NaFeS$_3$ (space group R$\bar{3}$) by r2SCANh -> atomic volume 19.0 Å³/atom
TaO (space group P4/nmm) by optPBE-vdW -> atomic volume 11.8 Å³/atom; vs experiment: TaO (Fm-3m): volume = 10.50 Å³/atom (diffraction)
Ba$_2$SiGe (space group Amm2) by PBEsol+D3(BJ) -> atomic volume 29.6 Å³/atom
PdSe$_2$F (space group C222$_1$), +3% uniaxial strain parallel to [100] by r2SCAN-L -> atomic volume 19.5 Å³/atom
MgLa2GeO6 (space group R-3), +3% uniaxial strain along [11-20] by PBEsol -> atomic volume 11.8 Å³/atom
MgHgZn$_2$Se$_4$ (space group P$\bar{4}$m2) by HSE06 -> atomic volume 25.4 Å³/atom
K2CdSnS4 (space group I-42m), +0.5% biaxial strain in the (110) plane by r²SCAN -> atomic volume 25.9 Å³/atom
Sc2RuAl (space group P4/mmm), at 1.5 GPa by r²SCAN -> atomic volume 17.6 Å³/atom
arsenic triselenide (space group P$\bar{3}$m1) by r2SCAN+D3(BJ) -> atomic volume 23.2 Å³/atom; vs experiment: As2Se3 (P21/c): volume = 25.93 Å³/atom (diffraction)
Mg$_3$Ca (space group P6$_3$/mmc) by HSE06 -> atomic volume 27.3 Å³/atom
Zn$_2$HgSe$_3$ (space group I2$_1$2$_1$2$_1$) by HISS -> atomic volume 22.1 Å³/atom
Cd$_2$SSe (space group R3m) by optPBE-vdW -> atomic volume 28.2 Å³/atom